With HSE06, we obtain for MgHf2N2Se2 (R-3m) a calculated band gap of 2.1 eV.
With HSE06, we obtain for barium aluminum niobate (Pmc2_1) a calculated band gap of 4.9 eV.
Calculations on Fe4CoAl (P4/mmm) with r2SCAN yield a calculated band gap of 0.0 eV.
With HSE06, we obtain for ordered Cd0.2Zn0.8Se (I-4) a calculated band gap of 2.2 eV. When Cd0.2Zn0.8Se (alloy, zincblende, F-43m) is measured, the band gap is 2.37 eV (film, 300 K, spectroscopic ellipsometry).
With HSE06, we obtain for K3TaNb2O9 (Cmm2) a calculated band gap of 3.1 eV.
With r2SCAN+rVV10, we obtain for CsAlS3 (P2_1/c) a calculated band gap of 2.9 eV.
Calculations on KSr2Mg2S2F5 (I4/mmm) with HSE06 yield a calculated band gap of 4.0 eV.
With HSE06, we obtain for Li3Zn4VS8 (P-4) a calculated band gap of 1.6 eV.
With HSE06, we obtain for YTiO2N (P2_12_12_1) a calculated band gap of 3.0 eV.
Calculations on W6B4N13 (P-6) with r2SCAN yield a calculated band gap of 0.0 eV.
Calculations on Cd6Si2As5I5 (C2) with r2SCAN+rVV10 yield a calculated band gap of 1.4 eV.
With evGW0, we obtain for rutile germanium(IV) oxide a calculated band gap of 4.8 eV. When it is measured, the band gap is 4.68 eV (rutile, 10 K, optical absorption).
Calculations on CaLa2O2F4 (I4/mmm) with HSE06 yield a calculated band gap of 6.3 eV.
With r2SCANh, we obtain for Ca5Pd7O12 (Pmma) a calculated band gap of 0.7 eV.
With HSE06, we obtain for Tl9GaTi3O12 (P1) a calculated band gap of 2.4 eV.
Calculations on trisilicon tetranitride (C2/m) with HSE06 yield a calculated band gap of 4.6 eV. Measurements on Si3N4 (c (cubic), Fd-3m) find a band gap of 4.8 eV.
Calculations on AgInGa14O24 (P1) with r2SCANh yield a calculated band gap of 1.4 eV.
With an optimally tuned hybrid with spin-orbit coupling, we obtain for ordered Cd0.5Zn0.5O (Pna2_1) a calculated band gap of 1.9 eV.
Calculations on PbIn6Hf(BO3)8 (R-3) (start: r²SCAN) with GW (G0W0 from r2SCAN) yield a calculated band gap of 4.7 eV.
With r2SCAN+U, we obtain for LiNi12IrO14 (R-3) a calculated band gap of 2.1 eV.
With HSE06, we obtain for SnNb2O6 (C2/c) a calculated band gap of 2.5 eV. As measured, SnNb2O6 (C2/c) has an optical gap of 2.3 eV (powder, diffuse reflectance).
With HSE06, we obtain for Ca2Sc2O5 (P-3m1) a calculated band gap of 5.3 eV.
With HSE06, we obtain for gallium chloride (P2_1/c) a calculated band gap of 5.3 eV.
With HSE06, we obtain for BiMgSbO6 (P321) a calculated band gap of 2.4 eV.
Calculations on BaZn2As2 (P-3m1) with HSE06 yield a calculated band gap of 1.0 eV. When BaZn2As2 (tetragonal ThCr2Si2-type (beta), I4/mmm) is measured, the band gap is 0.23 eV (ceramic, four-probe dc conductivity).
Calculations on La3BiO3 (Pnnm) with r2SCAN yield a calculated band gap of 0.5 eV.
Calculations on NaAgF4 (I4/mcm) with HSE06 yield a calculated band gap of 3.4 eV.
With HSE06, we obtain for MgScHfN3 (Imm2) a calculated band gap of 1.5 eV.
With HSE06, we obtain for B11C12N9 (P-6m2) a calculated band gap of 1.4 eV.
With HSE06, we obtain for GaAlS3 (P31c) a calculated band gap of 3.2 eV.
With HSE06, we obtain for CuZn2AlS4 (Pmn2_1) a calculated band gap of 3.2 eV.
With r2SCAN, we obtain for Lu3GeSi4 (Imma) a calculated band gap of 0.0 eV.